Ni1 Ru1 [R3̄m], (0001) plane strained biaxially by -0.8% | DFT-LDA | cell length a 2.549 Å | unit-cell parameter c 12.38 Å | crystal density 11.42 g/cm3 | mean nearest-neighbor separation 2.535 Å | smallest first-neighbour distance of nickel 2.535 Å | longest Ni–neighbour distance in the first coordination sphere 2.549 Å
Cl1 In1 Li1 N1 [R3m] | PBE+D3(BJ) | cell length a 3.474 Å | unit-cell parameter c 17.70 Å | crystal density 4.612 g/cm3 | mean nearest-neighbor separation 2.291 Å
Zr₂CSn MAX phase, (0001) plane strained biaxially by -0.75% | r²SCAN | cell length a 3.354 Å | unit-cell parameter c 14.72 Å | crystal density 7.254 g/cm3 | mean nearest-neighbor separation 2.507 Å | smallest first-neighbour distance of zirconium 2.308 Å | longest Zr–neighbour distance in the first coordination sphere 2.308 Å [experimental value: unstrained Zr2CSn (MAX phase, P63/mmc): a = 3.35, c = 14.57 Å; unstrained Zr2CSn (P63/mmc): density 7.2 g/cm³ (theoretical density from lattice parameters)]
Cu3 Ir1 [Cmmm], under 12 GPa pressure | r²SCAN | cell length a 2.652 Å | b lattice parameter 4.325 Å | unit-cell parameter c 8.365 Å | crystal density 13.25 g/cm3 | mean nearest-neighbor separation 2.429 Å | smallest first-neighbour distance of iridium 2.537 Å
O2 Ru1 S2 Sr2 [Imm2] | GGA-PBE | cell length a 3.872 Å | b lattice parameter 4.618 Å | unit-cell parameter c 14.52 Å | crystal density 4.765 g/cm3 | mean nearest-neighbor separation 2.316 Å
F6 Fe2 K1 [C2/c] | PBE+U | cell length a 10.46 Å | b lattice parameter 10.64 Å | unit-cell parameter c 7.228 Å | conventional unit cell angle β 133.6 degrees
Mg2 O3 Zn1 [Immm], (001) plane strained biaxially by +4.5% | GGA-PBEsol | cell length a 3.131 Å | b lattice parameter 4.419 Å | unit-cell parameter c 8.773 Å | crystal density 4.432 g/cm3 | mean nearest-neighbor separation 2.137 Å | smallest first-neighbour distance of zinc 2.159 Å
Ba2 Ce1 O6 Zr1 [P4/mmm], uniaxial strain ∥ [110]: +1.2% | GGA-PBEsol | cell length a 6.124 Å | unit-cell parameter c 4.286 Å | crystal density 6.220 g/cm3 | mean nearest-neighbor separation 2.295 Å | smallest first-neighbour distance of barium 3.036 Å | longest Ba–neighbour distance in the first coordination sphere 3.062 Å
yavapaiite-type BaSnP₂O₈, uniaxial strain ∥ [010]: -4.5% | GGA-PBE | cell length a 8.541 Å | b lattice parameter 5.066 Å | unit-cell parameter c 8.130 Å | crystal density 4.222 g/cm3 | mean nearest-neighbor separation 1.689 Å | smallest first-neighbour distance of tin 2.035 Å [experimental value: BaSnP2O8 (C2/m): a = 8.214, b = 5.246, c = 7.894 Å (single crystal, single-crystal X-ray diffraction, on the paper's own axes); unstrained BaSnP2O8 (C2/m): density 4.369 g/cm³ (single crystal, 298 K, X-ray density, single-crystal X-ray diffraction)]
F5 Mn1 Sr1 [P2₁2₁2₁] | PBE+U | cell length a 5.298 Å | b lattice parameter 5.609 Å | unit-cell parameter c 14.37 Å
NbWS2Se2 [P-6m2], +2% biaxial strain in the (0001) plane | PBE+D3(BJ) | cell length a 3.337 Å | unit-cell parameter c 12.31 Å | crystal density 6.974 g/cm3 | mean nearest-neighbor separation 2.513 Å | smallest first-neighbour distance of tungsten 2.450 Å | longest W–neighbour distance in the first coordination sphere 2.450 Å
Pb2 S1 Se1 [P4/mmm], uniaxial strain ∥ [001]: +2% | GGA-PBEsol | cell length a 4.240 Å | unit-cell parameter c 6.122 Å | crystal density 7.928 g/cm3 | mean nearest-neighbor separation 2.998 Å | smallest first-neighbour distance of sulfur 2.998 Å | longest S–neighbour distance in the first coordination sphere 3.061 Å